DFT results

DFT-HSE06 run on rhombohedral ordered Mg0.4Cd0.4Hg0.2Te (space group R3m), P = 1.5 GPa (remark: without LO-TO splitting) finished: highest zone-center phonon = 284 cm-1
DFT-PBEsol run on hexagonal AuCu (space group P-6m2) (remark: without LO-TO splitting) finished: highest zone-center phonon = 220 cm-1
DFT-PBEsol run on tetragonal CsRb2Au3 (space group P4/mmm) (remark: without LO-TO splitting) finished: highest zone-center phonon = 95 cm-1
DFT-PBEsol run on Ge3PbC4 (space group Pm) (remark: without LO-TO splitting) finished: highest zone-center phonon = 1074 cm-1
DFT-HSE06 run on tetragonal Ni5GeAl (space group P4/mmm) (remark: doubtful: it relaxed to a cell whose proportions differ from the given one's by over 8%; without LO-TO splitting) finished: highest zone-center phonon = 370 cm-1
MACE-MPA-0 (machine-learned potential) run on tetragonal PtNiAgAl3 (space group P4mm) (remark: doubtful: it relaxed to a cell whose proportions differ from the given one's by over 8%; without LO-TO splitting) finished: highest zone-center phonon = 315 cm-1
DFT-r2SCAN run on InAl2N3 (space group P3m1) (remark: without LO-TO splitting) finished: highest zone-center phonon = 804 cm-1
MEAM (force field) run on PtNi5 (space group P-6m2), +1.5% biaxial strain in the (0001) plane, other dimensions held (remark: without LO-TO splitting) finished: highest zone-center phonon = 280 cm-1
MACE-MPA-0 (machine-learned potential) run on tetragonal ZnAc2O4 (space group I4/mmm) (remark: without LO-TO splitting) finished: highest zone-center phonon = 571 cm-1
DFT-HSE06 run on monoclinic ZnGa2S2Te2 (space group C2) (remark: without LO-TO splitting) finished: highest zone-center phonon = 329 cm-1
DFT-r2SCAN run on orthorhombic strontium hafnate (space group Cmcm) (remark: without LO-TO splitting) finished: highest zone-center phonon = 824 cm-1
DFT-PBEsol run on tetragonal MoAg2Cu (space group I4/mmm) (remark: without LO-TO splitting) finished: highest zone-center phonon = 226 cm-1
DFT-HSE06 run on tetragonal BaMgAsBr (space group P4/nmm) (remark: without LO-TO splitting) finished: highest zone-center phonon = 270 cm-1
DFT-r2SCAN run on tetragonal Be4CdTe5 (space group I-4m2), uniaxial [001] strain of +1.6% (remark: without LO-TO splitting) finished: highest zone-center phonon = 511 cm-1
rVV10 run on cubic nitrogen dioxide (space group Im-3), P = 1 GPa (remark: without LO-TO splitting) finished: highest zone-center phonon = 1690 cm-1 [measured: NO2 (Im-3) at ambient pressure: highest zone-centre phonon 1724 cm⁻¹ (Raman)]
DFT-PBEsol run on LaTiAu2Zn (space group I-4m2) (remark: without LO-TO splitting) finished: highest zone-center phonon = 215 cm-1